Simulation summary

calcium dichloride [Fm-3m, #225] by vdW-DF-cx => cell volume per atom 24.5 Å^3/atom; vs experiment: CaCl2 (Pnnm): volume = 28.09 Å³/atom (diffraction)
CaEuNH [P6_3mc, #186] by r2SCAN+U => valence energy difference E(3+) − E(2+) 0.37 eV per ion, volume contraction on going from the divalent to the trivalent state 6.0 %
TaMoSe4 [Pm, #6] by r2SCAN+rVV10 => theoretical band-gap energy 0.00 eV
Ni3O4 [Fd-3m, #227] by DFT (PBE) => maximum local magnetic moment 1.25 μB, magnetization 0.00 T, magnitude of the spin polarization at the Fermi level 100 %